monoclinic Tl₂MgCl₄ (C2/m, No. 12), O replacing Cl (2-fold site), 12.5% O / BLYP / net spin moment of the cell 1 μB / largest spin moment on one atom 0.664 μB
MgHg4STe4 (I-4m2) / PET-OMAD-S (machine-learned potential) / volume 32.4 Å³/atom
hexagonal InCaGe (P6₃/mmc, No. 194), neutral vacant Ca site (next to 6 Ge), 36-atom cell / r²SCAN / density of states within about 0.4 eV of the Fermi level 0.148 states/eV per atom
tetragonal GaIr₆Ru (P4/mmm, No. 123), neutral vacant Ru site, 32-atom cell, from the pure elements / HSE06 (remark: doubtful: it includes the strain energy of another functional's geometry) / formation energy 3.56 eV
tetragonal Al₂Cu₂PdIrTi₂ (P4̄m2, No. 115), Au replacing Pd, 1 in 4 / r²SCAN+rVV10 / density of states within about 0.4 eV of the Fermi level 0.480 states/eV per atom
tetragonal diplatinum silicide (I4/mmm, No. 139) / GGA-PBEsol / volume 15.3 Å³/atom [experiment: volume 15.49 Å³/atom (diffraction)]
trigonal PdNaO₆I (P312, No. 149) / HSE06 / calculated widest gap near the Fermi level 3.412 eV / calculated gap between filled and empty levels 3.412 eV
cubic BiRhSe (P2₁3, No. 198), (0 0 1) surface plane, 6.3 Å film / r²SCAN / surface energy 0.76 J/m2
monoclinic Sn₃Ge₇Si₂ (Cm, No. 8), neutral vacant Ge site (site 5 of 7), 36-atom cell / GGA-PBEsol / density of states within about 0.4 eV of the Fermi level 0.215 states/eV per atom
triclinic Sn₂Hg₂Ag₄S₅ClSe₂ (P1, No. 1), middle pair / r²SCAN (remark: doubtful) / interaction energy of the pair (negative for attraction) -0.810 eV
trigonal Ti₂HfSiC₄ (P3m1, No. 156), (112̄0) surface plane, 5.0 Å film / HSE06 / surface energy 2.00 J/m2
trigonal Bi₂Na₂KRb₃ (P3m1, No. 156), neutral interstitial Li, 32-atom cell, from the pure elements / optB88-vdW (remark: doubtful: it includes the strain energy of another functional's geometry) / formation energy 0.70 eV
trigonal Y₂SSeH₂ (P3̄m1, No. 164), (112̄0) surface plane, 9.4 Å film / r²SCAN / ionization potential 5.12 eV
hexagonal InCu₂Mg (P6₃/mmc, No. 194), Ni replacing Cu, 1 in 12 / SG4 / density of states within about 0.4 eV of the Fermi level 0.313 states/eV per atom
orthorhombic IrNb (Pmma, No. 51), (0 0 1) surface plane, 14.5 Å film / HSE06 (remark: doubtful: it includes the strain energy of another functional's geometry) / surface energy 2.58 J/m2
monoclinic BiCaTe₂Br (C2/m, No. 12) / HSE06 / calculated band gap 1.87 eV
orthorhombic Zn₂HgTe₃ (Imm2, No. 44), (0 1 0) surface plane, 13.2 Å film / HISS+SOC / calculated band gap 1.87 eV
tetragonal Fr₂PoCl₄Br₂ (I4/mmm, No. 139), (1 0 1) surface plane, 12.4 Å film / r²SCAN / ionization potential 6.60 eV
beta′-molybdic anhydride, Cd replacing Mo (4-fold site), 1 in 8 / HSE06 (remark: doubtful: it includes the strain energy of another functional's geometry) / substitution energy 11.63 eV
orthorhombic SnRhAgS₄ (Imma, No. 74), neutral vacant Rh site, 28-atom cell / GGA-PBEsol / calculated widest gap near the Fermi level 0.534 eV / calculated gap between filled and empty levels 0.000 eV
tetragonal lanthanum cobalt phosphide oxide (P4/nmm, No. 129), (1 0 0) surface plane, 5.8 Å film / GGA-PBEsol / surface energy 1.22 J/m2
tetragonal Co₄Rh (I4/mmm, No. 139), (0 0 1) surface plane, 8.7 Å film / GGA-PBEsol / density of states within about 0.2 eV of the Fermi level 1.286 states/eV per atom / spin polarisation near the Fermi level -42.44 % / largest spin moment on one atom 1.899 μB
hexagonal Al₃Ni₂Sc (P6₃/mmc, No. 194), Au replacing Ni, 1 in 16 / LDA (remark: doubtful: it includes the strain energy of another functional's geometry) / substitution energy 0.48 eV
monoclinic ordered Hf₀.₆Zr₀.₄N (Cm, No. 8), neutral vacant Zr site (site 1 of 2), 30-atom cell / r²SCAN / mean outward shift of the defect site's first shell of neighbours 0.271 Å / largest shift of a host atom 0.305 Å